{"compound": "CeB4", "space_group": "P4/mbm, tetragonal", "method": "BLYP", "net magnetic moment [μB/atom]": 0.0}
{"compound": "cubic ZrO2", "space_group": "Fm-3m, cubic", "method": "PBE", "lattice constant a [Å]": 5.116, "observed": "a = 5.08 Å (fluorite)"}
{"compound": "celestine (SrSO4)", "method": "SCAN", "calculated least direct gap [eV]": 6.98}
{"compound": "CsTmCdTe3", "space_group": "Cmcm, orthorhombic", "method": "SCAN", "lattice constant a [Å]": 4.467, "lattice constant b [Å]": 17.069, "lattice constant c [Å]": 11.710, "observed": "a = 4.457, b = 16.824, c = 11.696 Å (293 K, diffraction, on the paper's own axes)"}
{"compound": "Heusler Co2FeGe", "space_group": "Fm-3m", "method": "RPBE", "net magnetic moment [μB/atom]": 1.4, "observed": "saturation moment per atom 1.425 μB (full-Heusler)"}
{"compound": "CsCl-type PdIn", "method": "revTPSS", "longitudinal speed of sound [km/s]": 4.28, "transverse speed of sound [km/s]": 1.91, "Debye temperature [K]": 243}
{"compound": "TbFeO3", "space_group": "Pnma", "method": "PBEsol", "remark": "4f moments left out", "spin moment of Fe [μB]": 3.43, "observed": "ordered moment 4.8 μB (orthorhombic perovskite, for Fe, neutron diffraction)"}
{"compound": "Ni3S4", "space_group": "Fd-3m, cubic", "method": "BEEF-vdW", "formation energy [eV/atom]": -0.3, "observed": "formation enthalpy -301.2 kJ/mol (298 K)"}
{"compound": "ErBiW2O9", "space_group": "Pnma", "system": "on the r2SCAN structure", "method": "CAM-B3LYP", "remark": "4f levels left out", "calculated least direct gap [eV]": 7.36}
{"compound": "Sm4GaSbS9", "space_group": "Aea2, orthorhombic", "method": "r2SCAN-L", "formation energy [eV/atom]": -1.8}
{"compound": "CeRu4P12", "space_group": "Im-3, cubic", "method": "r2SCAN+D4", "formation energy [eV/atom]": -0.8}
{"compound": "tetragonal CsPb2Br5", "space_group": "I4/mcm", "system": "on the r2SCAN+rVV10 structure", "method": "HSE06 with spin-orbit coupling", "calculated least direct gap [eV]": 3.48}
{"compound": "Fe4O5", "space_group": "Cmcm, orthorhombic", "method": "vdW-DF2", "formation energy [eV/atom]": -1.4}
{"compound": "BaMnO3", "space_group": "P6_3mc, hexagonal", "method": "r2SCAN", "formation energy [eV/atom]": -2.6}
{"compound": "LiClO4", "space_group": "Pnma, orthorhombic", "method": "BEEF-vdW", "lattice constant a [Å]": 8.811, "lattice constant b [Å]": 7.037, "lattice constant c [Å]": 4.954, "observed": "a = 8.657, b = 6.913, c = 4.832 Å (diffraction, on the paper's own axes)"}
{"compound": "NaV2O4", "space_group": "C2/c, monoclinic", "method": "vdW-DF2", "net magnetic moment [μB/atom]": 0.4}
{"compound": "TiCl4", "space_group": "P2_1/c, monoclinic", "method": "PBE0", "formation energy [eV/atom]": -1.7}
{"compound": "brucite Mg(OH)2", "method": "B3LYP", "calculated least direct gap [eV]": 6.24}
{"compound": "Hg3AsS4Cl", "space_group": "P6_3mc, hexagonal", "method": "revPBE", "remark": "it relaxed far from the starting structure", "volume [Å³/atom]": 38}
{"compound": "alpha-WCl6", "method": "PET-OMat (a learned potential that was trained on PBE), at its own relaxed structure and not DFT's", "formation energy [eV/atom]": -0.9, "observed": "formation enthalpy -598.3 kJ/mol (298 K)"}
{"compound": "empressite (AgTe)", "method": "B3LYP", "remark": "it relaxed far from the starting structure", "volume [Å³/atom]": 33, "observed": "volume 25.74 Å³/atom (diffraction)"}
{"compound": "PtSe2", "space_group": "P-3m1, trigonal", "method": "r2SCAN", "volume [Å³/atom]": 23, "observed": "volume 20.18 Å³/atom (diffraction)"}
{"compound": "Sr2ZnSn2OS6", "space_group": "P-421m", "method": "r2SCANh", "calculated least direct gap [eV]": 3.22, "observed": "band gap 3.52 eV"}
{"compound": "HgIn2S4 thiospinel", "method": "vdW-DF2", "lattice constant a [Å]": 11.366, "observed": "a = 10.812 Å (spinel)"}
{"compound": "MgFe2O4", "space_group": "Imma", "method": "HSE06", "remark": "the highest of several in any direction", "LO phonon at Γ [cm⁻¹]": 737}
{"compound": "zircon-type TbPO4", "method": "rVV10", "remark": "without LO-TO splitting", "highest zone-center phonon frequency [cm-1]": 989, "observed": "highest zone-centre phonon 1048 cm⁻¹ (295 K, micro-Raman)"}
{"compound": "EuB6", "space_group": "Pm-3m, cubic", "method": "rev-vdW-DF2", "bulk modulus [GPa]": 158, "observed": "bulk modulus 139 GPa (powder, 295 K, synchrotron X-ray diffraction to 30 GPa in neon)"}
{"compound": "diaspore (AlO(OH))", "space_group": "Pnma", "method": "LDA", "volume [Å³/atom]": 7, "observed": "volume 7.38 Å³/atom (diffraction)"}
{"compound": "Na2Zn3(SeO3)4", "space_group": "C2/c, monoclinic", "method": "LAK", "lattice constant a [Å]": 12.207, "lattice constant b [Å]": 6.750, "lattice constant c [Å]": 14.664, "cell angle β [degrees]": 90.41}
{"compound": "C15 ScIr2", "space_group": "Fd-3m, cubic", "method": "PBE0", "formation energy [eV/atom]": -0.8, "observed": "formation enthalpy -199 kJ/mol (by direct synthesis calorimetry)"}
{"compound": "FeB-type HfSi", "method": "r2SCAN, corrected for spin-orbit coupling", "formation energy [eV/atom]": -0.9, "observed": "formation enthalpy -142 kJ/mol (298 K)"}
{"compound": "Fe7C3", "space_group": "Pnma, orthorhombic", "method": "PBE0", "remark": "it relaxed far from the starting structure", "volume [Å³/atom]": 10, "observed": "volume 9.31 Å³/atom (diffraction)"}